First-principles data

Compound; Symmetry; Method; Remark; Calculated E_g [eV]; expt.
SnBrF; Pnma, orthorhombic; DD-r2SCANH with spin-orbit coupling; -; 4.73; -
BiGeTe4; P-3m1; HSE06; -; 0.91; -
BaMg2N2; P-3m1, trigonal; HSE06; -; 1.98; -
CsSbH; C2/m, monoclinic; r2SCAN+rVV10; -; 0.79; -
PbBi2S4; R-3m, rhombohedral; HSE06; -; 1.34; -
Cu4TiTeSe3; R3m, rhombohedral; r2SCANh; -; 0.59; -
Dy9S8F11; C2/m, monoclinic; HSE06; 4f levels left out; 2.20; -
Be2SiO4; I-4, tetragonal; HSE06; -; 8.07; Be2SiO4 (R-3): band gap = 8.5 eV (single crystal, 300 K, estimate from VUV reflection and luminescence excitation spectra)
chalcopyrite CdSiAs2; -; HSEsol; -; 1.54; band gap = 1.55 eV (chalcopyrite)
RbInI2; Pnma, orthorhombic; r2SCAN+rVV10; -; 0.88; -
kyawthuite (BiSbO4); -; r2SCAN+rVV10; -; 3.48; -
Bi2FeCrO6; R3, rhombohedral; r2SCAN; -; 1.20; Bi2FeCrO6 (phase not stated): band gap = 1.5 eV (solar cell absorber, gap depends on Fe/Cr ordering)
BaPb2F6; P-3m1, trigonal; HSE06; -; 6.06; -
Nb3PoBr3Cl4; P3m1, trigonal; r2SCAN+rVV10; -; 0.77; -
InSbSe; P3m1, trigonal; r2SCAN+rVV10; -; 0.12; -
PbHfO4; Cmmm, orthorhombic; DD-r2SCANH with spin-orbit coupling; -; 3.10; -